r2SCAN+rVV10 gives the barium cadmium sulfide Ba4CdS5 (R-3m) a ρ_calc of 4.61 g cm⁻³, an energy above the convex hull of competing phases of 80 meV per atom and a cohesive energy (E_coh) of 4.62 eV atom⁻¹.
r2SCAN gives Li2AuBi (F-43m) a magnetic moment of 0.00 μB/atom.
r2SCAN predicts that the potassium aluminum titanium oxide KAlTiO4 (P31c) has a mean atomic volume of 16.4 Å³/atom.
HSEsol gives the rubidium palladium sulfide RbPd2S2 (P-6m2) a computed E_g (direct) of 1.71 eV, a ρ_calc of 4.92 g cm⁻³ and an energy above the convex hull of competing phases of 80 meV per atom.
r2SCAN predicts that Ti3Mn2Si3 (Cmcm) has a ΔE_f of -0.61 eV atom⁻¹.
r2SCAN predicts that the titanium cobalt arsenide TiCoAs (Pnma) has a ρ_calc of 7.57 g cm⁻³, an energy above the convex hull of competing phases of 95 meV per atom, a cohesive energy (E_coh) of 4.86 eV atom⁻¹ and a DOS at E_F of 0.19 per eV per atom.
HSE06 predicts that HoIO (P4/nmm) (remark: 4f levels left out) has a computed band gap of 4.40 eV.
PBE predicts that the tantalum iridium silicide Ta5IrSi2 (I4/mcm) (spin polarization neglected) has a ρ_calc of 14.53 g cm⁻³, a cohesive energy (E_coh) of 7.66 eV atom⁻¹ and a DOS at E_F of 0.66 per eV per atom.
r2SCAN+U predicts that the cobalt chromium oxide Co4Cr16O39 (Pmm2) has an incompressibility of 233 GPa.
rev-vdW-DF2 predicts that INbSe (F-43m) has a ρ_calc of 6.30 g cm⁻³ and an energy above the convex hull of competing phases of 8 meV per atom.
r2SCAN gives rubidium bisulfide (P4/nmm) a mean atomic volume of 23.7 Å³/atom.
r2SCAN predicts that Ca2Fe3O8 (C2) has a computed E_g (direct) of 0.39 eV.
r2SCAN+U gives LiCoPO4 (Pnma) a magnetic moment of 0.00 μB/atom. Experimentally, it has a saturation moment per atom of 0.5143 μB (olivine, orthorhombic, along b, pulsed-field magnetization).
G₀W₀@r2SCAN (with r2SCAN's spin-orbit coupling added) predicts that the potassium lithium telluride KLiTe (P4/nmm) has a computed minimum direct band gap (G0W0+SOC) of 3.97 eV and a computed E_g,dir − E_g (G0W0+SOC) of 0.00 eV.
HSE06 predicts that the potassium thorium iodide K2ThI6 (P-31m) has a computed E_g (direct) of 4.34 eV.
PBE gives Sc5SnS4 (R-3m) a ΔE_f of -1.63 eV atom⁻¹.
r2SCAN predicts that Ba2TiReO6 (Fm-3m) has a ρ_calc of 7.74 g cm⁻³ and a cohesive energy (E_coh) of 6.21 eV atom⁻¹.
PBE gives the cesium chromium sulfide CsCr3S5 (C2/m) a magnetic moment of 0.00 μB/atom.
r2SCAN gives HgCd4O5 (Cm) a ΔE_f of -1.08 eV atom⁻¹.
r2SCAN predicts that sodium yttrium double carbonate (I222) has an energy above the convex hull of competing phases of 37 meV per atom.
r2SCAN+rVV10 gives ordered AgTe0.5S1.5 (P-1) a ρ_calc of 5.90 g cm⁻³, an energy above the convex hull of competing phases of 23 meV per atom and a cohesive energy (E_coh) of 3.07 eV atom⁻¹.
PBE0 gives caesium hexafluorotantalate (P3m1) a computed band gap of 9.58 eV.
r2SCAN predicts that Zr2VH6 (P4/nmm) has a magnetic moment of 0.00 μB/atom.
r2SCAN predicts that rhombohedral erbium oxide fluoride (remark: 4f levels left out) has a computed band gap of 5.73 eV.
PBE+U linear response gives rhombohedral ferric fluoride (R-3c) (transition: Néel) a Curie-Weiss temperature from linear response of -533 K, a linear-response magnon bandwidth W of 61 meV and a magnon velocity from linear response of 20.6 km/s. When it is measured, the Curie-Weiss temperature is -610 K (crystalline).
r2SCAN gives the potassium iron selenide KFeSe2 (C2/c) a magnetic moment of 0.00 μB/atom.
r2SCAN predicts that the iron nickel boride FeNiB2 (Pmmn) has an incompressibility of 258 GPa.
r2SCAN+U gives thallium cobalt trichloride (Pm-3m) a highest magnetic moment on any atom of 2.64 μ_B, a volume magnetization μ_0M of 0.00 T and an energy advantage of parallel spin alignment over the best alternative arrangement of -71 meV per magnetic atom.
r2SCAN gives the osmium technetium oxide OsTcO4 (P21) a highest magnetic moment on any atom of 0.91 μ_B and a volume magnetization μ_0M of 0.00 T.
PBE gives intermetallic Fe4Pt (R-3m) a ΔE_f of -0.07 eV atom⁻¹.
r2SCAN gives YCoIr2B2 (Cmmm) (no spin) a ΔE_f of -0.67 eV atom⁻¹.
DD-r2SCANH predicts that BeO3Si (I-42d) has a computed band gap of 9.86 eV.